DFT results

When HfSnO (space group P3m1) is calculated with DFT-LDA, the volume per atom is 19.6 Å³/atom. We ran DFT (PBEsol) on Ga1 Si1 Sr1 Zn2 (space group I4mm) and found that its volume per atom is 18.9 Å³/atom. When K2 P1 Sb1 Sn2 (space group P3m1) is calculated with HSE06 hybrid DFT, the volume per atom is 33.2 Å³/atom. When LiZnPO4 (space group I-4) is calculated with HSE06 hybrid DFT, the volume per atom is 12.0 Å³/atom. Experimentally, LiZnPO4 (Cc) has a volume of 11.97 Å³/atom (diffraction). When Ga5P3Se3 (space group Pmm2) is calculated with HSE06 hybrid DFT, the volume per atom is 22.5 Å³/atom. We ran SevenNet-0 (machine-learned potential) on Cu1 Ge2 In1 O6 (space group R3) and found that its volume per atom is 10.7 Å³/atom. When zirconium molybdate (space group P3̄m1) is calculated with PET-OMAD-S+D3(BJ) (machine-learned potential), the volume per atom is 15.8 Å³/atom. In the lab, ZrMo2O8 (C2/c) shows a volume of 13.00 Å³/atom (diffraction). We ran r2SCAN meta-GGA on IrSn2 (space group Fm-3m) and found that its volume per atom is 21.5 Å³/atom. As measured, it has a volume of 21.22 Å³/atom (diffraction). We ran OFR2 on vacancy-ordered double perovskite cesium tellurium bromide and found that its volume per atom is 35.4 Å³/atom. Experiment gives it a volume of 35.85 Å³/atom (diffraction). When LiTiPdTl (space group F-43m) is calculated with r2SCAN meta-GGA, the volume per atom is 16.2 Å³/atom. We ran WC on As1 Ga2 P1 (space group P3m1) ((0001)-plane biaxial strain: +0.5%) and found that its volume per atom is 21.9 Å³/atom. When Hg2 S1 Se3 Zn2 (space group R3m) is calculated with r2SCAN meta-GGA, the volume per atom is 25.1 Å³/atom. We ran MACE-MPA-0 (machine-learned potential) on eta-Ti₃N₂ (15 GPa) and found that its volume per atom is 10.6 Å³/atom. When C2 Ge1 Si1 (space group P6̄m2) is calculated with r²SCAN+D3(BJ), the volume per atom is 15.0 Å³/atom. We ran HSE06 hybrid DFT on Ni1 Si2 Sr1 (space group R3m) and found that its volume per atom is 19.3 Å³/atom. When Pd2In3 (space group P-3m1) (-2% uniaxial strain along [11-20]) is calculated with DFT (PBEsol), the volume per atom is 19.5 Å³/atom. We ran DFT (PBEsol) on Al3 As3 In2 P2 (space group R3m) ((0001)-plane biaxial strain: +1%) and found that its volume per atom is 24.2 Å³/atom. When Mg5 O6 Zn1 (space group P4/mmm) ((001)-plane biaxial strain: +3%) is calculated with rigid-ion Morse (force field), the volume per atom is 9.8 Å³/atom. When AgPt3 (space group Pmmm) is calculated with PET-MAD-S 1.6 (machine-learned potential), the volume per atom is 15.8 Å³/atom. Experimentally, AgPt3 (Pm-3m) has a volume of 14.83 Å³/atom (diffraction). We ran rSCAN on Bi1 In1 S2 (space group R3m) and found that its volume per atom is 27.6 Å³/atom. We ran vdW-DF on calcium metaniobate (space group C2/m) ((001)-plane biaxial strain: +0.5%) and found that its volume per atom is 14.6 Å³/atom. In the lab, unstrained CaNb2O6 (Pbcn) shows a volume of 12.41 Å³/atom (diffraction). We ran r2SCAN meta-GGA on As2 Ca1 Cs2 Sr1 (space group P4̄m2) and found that its volume per atom is 39.3 Å³/atom. When boron monoselenide (space group R3̄m) ((0001)-plane biaxial strain: -1%) is calculated with r²SCAN+D3(BJ), the volume per atom is 15.9 Å³/atom. When Hf1 Ti1 Zn2 (space group P4/mmm) is calculated with r2SCAN meta-GGA, the volume per atom is 16.5 Å³/atom. When B1 zinc selenide is calculated with r2SCAN meta-GGA, the volume per atom is 18.8 Å³/atom. In the lab, ZnSe (F-43m) shows a volume of 22.76 Å³/atom (diffraction). When double antiperovskite Li₆OSI₂ is calculated with SCAN+rVV10, the volume per atom is 16.9 Å³/atom. When Cd2 S3 Se1 Zn2 (space group P1) is calculated with BLYP, the volume per atom is 25.0 Å³/atom. When S3 Se3 Sn2 Zr1 (space group P3m1) (2 GPa) is calculated with PET-OMAD-S+D3(BJ) (machine-learned potential), the volume per atom is 21.3 Å³/atom. We ran r2SCAN meta-GGA on Ag1 Pd2 Sc3 (space group P4/mmm) and found that its volume per atom is 18.6 Å³/atom. We ran PET-OMAD-S+D3(BJ) (machine-learned potential) on Mg2CdZnSe4 (space group Amm2) and found that its volume per atom is 24.8 Å³/atom. When Ga1 Mg2 (space group P6̄2m) is calculated with r2SCAN meta-GGA, the volume per atom is 19.7 Å³/atom. In experiments on Ga1 Mg2 (P-62c), the volume is 20.15 Å³/atom (diffraction). We ran mBEEF on Cu1 Zn1 Zr2 (space group P4/mmm) and found that its volume per atom is 17.8 Å³/atom.